DFT results

Task: estimate the GW (G₀W₀@PBE) result for MoSeTe (R3m).
Answer: computed minimum vertical band gap 1.609 eV

Task: estimate the HSE06@PBE result for Li4PbSe2I2 (P4/mmm) (+1.2% uniaxial strain along [100]).
Answer: computed minimum vertical band gap 1.411 eV

Q: What does rVV10 give for Sb₂SSeTe (R3m) (+1.5% (0001) biaxial strain, out-of-plane dimension fixed)?
A: The computed minimum vertical band gap is 0.527 eV.

Q: What does hybrid DFT (HSE06) give for Cs₂SnBr₃I₃ (Fmm2) (ε_biax = +1.5% in the (001) plane)?
A: The computed minimum vertical band gap is 1.423 eV.
In the lab, unstrained Cs2SnBr3I3 (cubic, Fm-3m) shows a band gap of 1.43 eV.

Q: What does HSE06@PBE give for W₂Mo₂S₇Se (P3m1) (0.5 GPa)?
A: The computed minimum vertical band gap is 1.690 eV.

Q: What does LDA (VWN) give for LuYAl₂O₆ (P4/mmm)?
A: The computed minimum vertical band gap is 3.527 eV.

Task: estimate the DFT (PBEsol) result for Sr2SnZrO6 (P4/mmm) (at 9 GPa).
Answer: computed minimum vertical band gap 4.369 eV

Q: What does DFT (r2SCAN) give for an atomically thin sheet of GeBi₂Te₄ (uniaxial ε = +1% along the shortest lattice translation)?
A: The computed minimum vertical band gap is 0.693 eV.

Q: What does HSE06@PBE give for magnesium silicon phosphide (Pna2₁)?
A: The computed minimum vertical band gap is 2.620 eV.
In experiments on MgSiP2 (I-42d), the band gap is 2.2 eV.

Task: estimate the GW (G₀W₀@PBE) result for BiTaO4 (Cmmm).
Answer: computed minimum vertical band gap 2.620 eV
In experiments on BiTaO4 (P-1), the band gap is 2.77 eV (powder, UV-visible diffuse reflectance).

Task: estimate the optB86b-vdW result for ordered Hf₀.₅Zr₀.₅O₂ (P2₁/c).
Answer: computed minimum vertical band gap 3.778 eV

Q: What does HSE06@PBE give for ordered Al₀.₇₅In₀.₂₅N (Pm3̄m)?
A: The computed minimum vertical band gap is 4.729 eV.